DFT results

* AsCsLi2 in R-3m, rhombohedral: PET-MAD-S 1.6 (machine-learned potential) bulk modulus B 20 GPa
* Mo6Ta in R-3m, rhombohedral, -1% biaxial strain in the (0001) plane: DFT (PBEsol) D(E) averaged from about 0.2 eV below to about 0.2 eV above EF 0.496 states/eV per atom, strain energy per atom 4.019 meV per atom, mean in-plane normal stress in the tension-positive convention -4.210 GPa
* Cs3RbTe2 in P-4m2, tetragonal: r²SCAN+D3(BJ) static dielectric constant 5.7
* GaKSi in P63/mmc, hexagonal: DFT (PBEsol) ΔEf -0.12 eV atom⁻¹
* Hf2N2O in C2/m, monoclinic: HSE06 hybrid DFT cell volume per atom 13.5 Å³ per atom
* Al2BrClS2 in Cm, monoclinic: BLYP+D3 cell volume per atom 25.1 Å³ per atom
* BrCoF in P21/m, monoclinic: r²SCAN+rVV10 cell volume per atom 18.5 Å³ per atom
* AlGa2In2N5 in R3m, rhombohedral: PET-OMat-S (machine-learned potential) ΔEf -0.39 eV atom⁻¹
* BrC4IK2N4 in C2/m, monoclinic: DFT (PBEsol) (remark: doubtful: the cell and its end members may not have kept one structure) energy of mixing ΔE_mix (reference states: KC2N2I and KC2N2Br, both in space group C2/m) 0.793 meV per atom
* Ge5Si3 in Cm, monoclinic: r²SCAN+rVV10 ΔEf 0.01 eV atom⁻¹
* LiNiScSn in F-43m, cubic: MACE-MPA-0+D3(BJ) (machine-learned potential) arithmetic mean of the Voigt and Reuss shear moduli 76.65 GPa, E_VRH 186.3 GPa, C11 179.8 GPa, C12 73.89 GPa, C44 98.25 GPa, Hill-averaged Poisson ratio 0.215
* β-molybdenum digermanide, -1.2% uniaxial strain along [100]: PET-MAD-S 1.6 (machine-learned potential) cell volume per atom 14.9 Å³ per atom [observed: unstrained MoGe2 (Pnma): volume = 15.65 Å³/atom (diffraction)]
* RhSc3Zn2 in P4/mmm, tetragonal: HISS+SOC computed band gap 0.00 eV
* Ga5P3Se3 in Pmm2, orthorhombic: HSE06 hybrid DFT computed band gap 1.58 eV
* beta-cristobalite-type germanium(IV) oxide in I-42d, tetragonal, +1.2% uniaxial strain along [001]: DFT (PBEsol) cell volume per atom 16.1 Å³ per atom [observed: unstrained GeO2 (P42/mnm): volume = 9.21 Å³/atom (diffraction)]
* Cs2AuAs in Cmcm, +0.75% biaxial strain in the (001) plane: r2SCAN meta-GGA (remark: doubtful) average electronic part of the relative permittivity 6.326, polarization-averaged long-wavelength refractive index 2.515
* Cd2MgS4Zn in Pm, monoclinic: r2SCAN meta-GGA computed band gap 2.22 eV
* AgLaOSe in P4/nmm, tetragonal, +2% uniaxial strain along [001]: MACE-MPA-0 (machine-learned potential) lowest zone-centre optic mode frequency (negative when imaginary) 37.00 cm⁻¹
* As3Bi2GaIn4 in R3m, rhombohedral: PET-MAD-S 1.6 (machine-learned potential) cell volume per atom 31.0 Å³ per atom
* MoSnY in P4/nmm, tetragonal: HSE06 hybrid DFT cell volume per atom 22.3 Å³ per atom
* D022 Ni3V, +1.6% uniaxial strain along [001]: HSE06 hybrid DFT cell volume per atom 10.8 Å³ per atom [observed: unstrained Ni3V (I4/mmm): volume = 11.14 Å³/atom (diffraction)]
* AlCu2Sc3 in P4/mmm, tetragonal: PET-OMat-S (machine-learned potential) arithmetic mean of the Voigt and Reuss shear moduli 40.13 GPa, E_VRH 103.6 GPa, C11 114.7 GPa, C12 62.86 GPa, C13 70.86 GPa, C33 104.7 GPa
* CCsFO3Pb in P-6m2, hexagonal, +1.5% biaxial strain in the (0001) plane, other dimensions held: r2SCAN meta-GGA strain energy per atom 2.861 meV per atom, mean in-plane normal stress in the tension-positive convention 1.620 GPa
* zirconium monogermanide (ZrGe) in Fm-3m, cubic: RPA@r²SCAN ΔEf -0.76 eV atom⁻¹
* K2O8PbSe2 in R-3m, rhombohedral, -2.4% biaxial strain in the (11-20) plane: PBEsol+D3 strain energy per atom 4.628 meV per atom, mean in-plane normal stress in the tension-positive convention -2.109 GPa
* AlBN2 in Pm, monoclinic, at 5 GPa: HSE03 computed lowest direct bandgap 4.366 eV
* AgHg2Te4Tl in I-42m, tetragonal: DFT (PBEsol) (remark: without LO-TO splitting) highest-frequency Γ mode without LO–TO splitting 145 cm⁻¹
* SrAuAl3 in I4mm: SOGGA D(E) averaged from about 0.2 eV below to about 0.2 eV above EF 0.378 states/eV per atom
* AlH6Rb3 in Fm-3m, cubic: DSH computed lowest direct bandgap 5.835 eV
* Hg2MgTe3 in P3m1, trigonal: r2SCAN meta-GGA (remark: doubtful) average κL at 300 K 1.501 W/(m K), lattice thermal conductivity in the c direction at 300 K 1.238 W/(m K), average lattice thermal conductivity of the isotopically pure crystal at 300 K 1.509 W/(m K)
* CsKLi4Rb2Te4 in I4mm, tetragonal: PET-OMAD-S (machine-learned potential) isotropic aggregate VS 1.637 km s⁻¹, Debye temperature ΘD from the average sound velocity 171.4 K
* CdRh5 in P4/mmm, tetragonal, -1.2% uniaxial strain along [110]: DFT (PBEsol) (remark: without LO-TO splitting) highest-frequency Γ mode without LO–TO splitting 241 cm⁻¹